First-principles data

| Formula | Symmetry | System | Functional | Volume [Å³/atom] | observed |
|---|---|---|---|---|---|
| AuHg3 | #221 | - | revPBE+D3(BJ) | 20.8 | - |
| TiAl | #166 | - | PBEsol | 16.3 | - |
| ordered Mg0.5Zn0.5O | #8 | -1.2% uniaxial strain along [010] | r²SCAN | 11.8 | - |
| Fe3Si | #221 | - | CHGNet 0.3.0 (machine-learned potential) | 10.9 | Fe3Si (Fm-3m): volume = 11.34 Å³/atom (diffraction) |
| rocksalt HfN | #225 | +1.2% biaxial strain in the (001) plane | PBEsol | 11.5 | unstrained HfN (Fm-3m): volume = 11.53 Å³/atom (diffraction) |
| InB3N4 | #25 | - | PBE+D3(BJ) | 11.2 | - |
| Ca4GaSb | #166 | - | PBEsol | 32.7 | - |
| Li2InGa2As | #156 | - | PBEsol | 19.1 | - |